Simulation summary

* mixed-valence perovskite CsAuCl<sub>3</sub>, neutral Cu<sub>i</sub> center, 30-atom host supercell, chemical potentials taken from the elemental phases: r2SCAN (remark: doubtful: it includes the strain energy of another functional's geometry) formation energy E<sub>f</sub> 0.73 eV
* LiAgF<sub>2</sub> (110) surface [Pmn2<sub>1</sub>], 8.5 Å thick: PBE valence band maximum below the vacuum level 6.47 eV
* ScIn<sub>2</sub>Al<sub>2</sub>N<sub>5</sub> [R3m], Cd<sub>Al</sub> center (site 1 of 2), Cd doping level: 25%: r2SCAN total spin magnetic moment of the cell 0.909 μ_B, largest local spin magnetic moment μ<sub>spin</sub> 0.609 μ_B
* Co<sub>3</sub>V<sub>2</sub>Si<sub>4</sub> [P-3m1]: PBEsol E<sub>form</sub> -0.39 eV per atom
* CdCl2-type cobalt chloride, 2D sheet, thickness of 3 layers: LDA+U valence band maximum below the vacuum level 7.01 eV
* ordered Mg<sub>0.5</sub>Zn<sub>0.5</sub>O (110) surface [P4/mmm], 8.5 Å thick: CHGNet 0.3.0 (machine-learned potential) surface formation energy 0.57 J/m²
* SiC [Ama2], (100) surface, 5.7 Å film: PBEsol calculated energy band gap 0.00 eV; vs measured: bulk SiC (4H, P63mc): band gap 3.26 eV (below 5 K)
* SnPb3Se2Te2 [I4/mmm]: LDA volume 29.4 Å^3/atom
* In2GaSb3 [Imm2], (010) surface, 13.5 Å film: r2SCAN valence band maximum below the vacuum level 4.63 eV
* Li<sub>2</sub>TaNbO<sub>6</sub> [R3], neutral Nb<sub>Ta</sub> center, 40-atom simulation cell: PBEsol mean outward NN displacement Δr around the defect -0.002 Å, maximum host-atom displacement Δr<sub>max</sub> 0.027 Å
* ordered Mg<sub>0.25</sub>Zn<sub>0.75</sub>O [Amm2]: PBEsol length of lattice vector a 3.264 Å, lattice parameter b 7.797 Å, lattice constant c 7.791 Å, crystal density 4.765 g cm⁻³, average nearest-neighbor distance 1.944 Å, closest atom–atom distance 1.940 Å
* SnSSe [P3m1], 2D sheet, 1L nanosheet: LDA E<sub>form</sub> -0.34 eV per atom
* Ta<sub>2</sub>WNb<sub>3</sub>C<sub>3</sub>N<sub>3</sub> [P31m], neutral V<sub>Ta</sub> center, 36-atom simulation cell: PBEsol (remark: doubtful: the average over energy may be far from the value at the Fermi level itself, and can even change the other way) D(E) averaged from about 0.4 eV below to about 0.4 eV above E<sub>F</sub> 0.359 states/eV per atom
* TaNbAsP (010) surface [Imm2], 3.4 Å thick: optB88-vdW CBM depth below vacuum 5.11 eV
* 2H-gallium arsenide (11-20) surface, 10.0 Å thick: HSE06 calculated lowest direct bandgap 2.129 eV; vs measured: bulk GaAs (zincblende, F-43m): band gap 1.4 eV
* Bi<sub>4</sub>O<sub>4</sub>Cl<sub>3</sub>Br [Amm2], neutral Br<sub>i</sub> center, 24-atom simulation cell: LDA (remark: doubtful) total spin magnetic moment of the cell 0.333 μ_B, largest local spin magnetic moment μ<sub>spin</sub> 0.119 μ_B
* ordered Cs<sub>0.5</sub>Li<sub>1.5</sub>S [P-3m1]: PBE harmonic average of the effective mass of holes over crystal directions 2.704 mₑ
* Sn<sub>2</sub>Hf<sub>3</sub>GeSi<sub>2</sub>O<sub>16</sub> [Pmm2]: HSE06@PBE calculated energy band gap 4.03 eV
* LaSi<sub>2</sub>TaO<sub>8</sub> [I-4m2]: PBEsol bulk modulus B 195 GPa
* BC<sub>2</sub>N (110) surface [P222<sub>1</sub>], 10.2 Å thick: HSE06@PBE calculated energy band gap 1.22 eV; vs measured: bulk BC2N (phase not stated): band gap 2.0 eV
* Zr<sub>2</sub>TiN<sub>3</sub> (10-10) surface [P-3m1], 8.2 Å thick: PBEsol average nearest-neighbor distance 2.081 Å, z<sub>max</sub> − z<sub>min</sub> of the slab's atomic positions 6.987 Å, closest atom–atom distance 1.919 Å
* ordered CsI<sub>0.25</sub>Br<sub>0.75</sub> [Im-3m]: AM05 bulk modulus B 13 GPa
* elpasolite Cs<sub>2</sub>KCrF<sub>6</sub>: PBEsol length of lattice vector a 8.942 Å, crystal density 4.375 g cm⁻³, average nearest-neighbor distance 2.234 Å, mean separation ⟨d⟩ between cesium and its 12 closest neighbors 3.177 Å; vs measured: a = 9.004 Å (diffraction)
* LaRh2InSb [I4mm], (100) surface, 6.6 Å film: PBEsol electron work function 3.59 eV